Computed values

Within DFT (r2SCAN), an In-for-Zn substitution (site 3 of 3) in CdZnSSe (P3m1) (substitution level 1/9) (remark: doubtful: the moment doesn't fit the electron count, so bands are partly filled on this k-mesh) is found to have a theoretical max. energy gap near EF of 0.607 eV and a theoretical energy gap between occupied and unoccupied states of 0.000 eV. In experiments on Cd0.5Zn0.5S0.5Se0.5 (wurtzite, P63mc), the band gap is 2.43 eV (film, 300 K, optical transmission). MgCdSSe (R3m) was studied in HSE06@PBE, where its theoretical max. energy gap near EF equals 2.610 eV and its theoretical energy gap between occupied and unoccupied states equals 2.610 eV. InGa2N3 (R3) was studied in HSE06@PBE, where its theoretical max. energy gap near EF equals 1.768 eV and its theoretical energy gap between occupied and unoccupied states equals 1.768 eV. Within DFT (r2SCAN), a N-for-O substitution (next to 3 In and 1 Zn) in CdZnIn4O8 (I-4m2) (substitution level 1/16) is found to have a theoretical max. energy gap near EF of 0.599 eV and a theoretical energy gap between occupied and unoccupied states of 0.599 eV. A neutral vacancy on the Si sublattice (site 3 of 5) in SnSi5C6 (P3m1) (periodic cell with 48 atoms) was studied in hybrid DFT (HSE06) (remark: doubtful), where its theoretical max. energy gap near EF equals 0.760 eV. A neutral vacancy on the Cd sublattice in ScCdInO4 (R3m) (periodic cell with 49 atoms) was studied in DFT-PBEsol, where its theoretical max. energy gap near EF equals 1.387 eV and its theoretical energy gap between occupied and unoccupied states equals 0.000 eV. Neutral Sn on the Si site (site 4 of 6) in Si3GeSn2 (P1) (periodic cell with 24 atoms) was studied in LAK, where its theoretical max. energy gap near EF equals 0.415 eV and its theoretical energy gap between occupied and unoccupied states equals 0.415 eV. Within hybrid DFT (HSE06), a N-for-O substitution (next to 3 Mg and 2 Zn) in MgZnO2 (P-6m2) (25% N-doped) is found to have a theoretical max. energy gap near EF of 2.082 eV, a theoretical energy gap between occupied and unoccupied states of 0.000 eV, a total spin moment per cell of 0.999 μ_B and a maximum spin magnetic moment on a single atom of 0.544 μ_B. In the lab, MgZnO2 (alloy, P63mc) shows a band gap of 4.5 eV (film).